Calculated properties

PW91 gives a sheet of SnGeSSe (remark: doubtful: the k-points may have missed a band edge, or a crossing of bands) an electron affinity of 3.73 eV.
PET-OMat-S (machine-learned potential) predicts that intermetallic MnCo3 [Pm-3m, No. 221] (lattice parameters set to MnZn3 values) (remark: without LO-TO splitting) has a top zone-centre optical mode of 218 cm^-1.
r2SCAN predicts that hafnium molybdenum titanium oxide (HfMo2TiO8) [P2/m, No. 10] (+1.5% [001] uniaxial strain) has an atomic volume of 11.5 A^3/atom.
BLYP predicts that lead zinc selenide (Pb6ZnSe7) [R-3m, No. 166] has a calculated smallest valence-to-conduction band gap at the same k-point of 0.378 eV.
LDA predicts that a nanosheet of zirconium ditelluride (ZrTe2) has a lowest optical-branch frequency at the BZ center (negative for an imaginary mode) of 99.41 cm^-1.
PBE+D3(BJ) gives molybdenum rhenium telluride (MoReTe4) [Cm, No. 8] (-1.5% [010] uniaxial strain) an atomic volume of 24.4 A^3/atom.
HSE06 gives manganese chromite (MnCr2O4) [F-43m, No. 216] a net spin moment of 0.86 μ_B/atom. Experiment gives MnCr2O4 (spinel, Fd-3m) a saturation moment per atom of 0.171 μB (4 K).
HSE06@PBE gives tungsten molybdenum oxide (W3MoO12) [I4mm, No. 107] (under an applied pressure of 2 GPa) a calculated band gap of 2.00 eV.
LDA (VWN) predicts that ferrous fluoride (FeF2) [P42/mnm, No. 136] has a net spin moment of 1.33 μ_B/atom. In experiments on FeF2 (amorphous), the saturation moment per atom is 1.3 μB (film, approximate; saturated at high field, below 21 K, magnetization).
MACE-MPA-0 (machine-learned potential) predicts that iron indium oxide (FeInO3) [R32, No. 155] has a bulk modulus K of 168 GPa.
MACE-MPA-0 (machine-learned potential) gives high quartz (silicon dioxide) ((10-10) in-plane biaxial strain of +3%, no out-of-plane cell relaxation) a lowest optical-branch frequency at the BZ center (negative for an imaginary mode) of 98.87 cm^-1.
r2SCAN predicts that NaLiTe2 [P63/mmc] (on the lattice of NaLiSe2) has a mean nearest-neighbour distance of 2.830 Å and an average distance from the Te site to its first coordination shell of 2.769 Å.
PBE+U predicts that Gd2Co12P7 [P-6] has a maximum local spin moment of 6.880 Bohr magnetons.
SCAN gives magnesium metatitanate (MgTiO3) [Pm-3m, No. 221] a νH of 0.290, an aggregate compressional wave velocity VP of 9.674 km s⁻¹, a transverse wave speed cT in a polycrystalline solid of 5.261 km s⁻¹ and an elastic Debye temperature θD of 784.3 K. Measurements on MgTiO3 (R-3) find a Debye temperature of 687 K (from elastic constants, from the density and sound velocities measured by Liebermann). Measurements on MgTiO3 (ilmenite structure, R-3) find a longitudinal speed of sound of 8.38 km/s (polycrystal) and a transverse speed of sound of 4.49 km/s (polycrystal).
LAK gives O4SiSn [Cmmm, No. 65] an atomic volume of 10.0 A^3/atom.
WC gives YScO3 [P3m1] a calculated smallest valence-to-conduction band gap at the same k-point of 4.005 eV.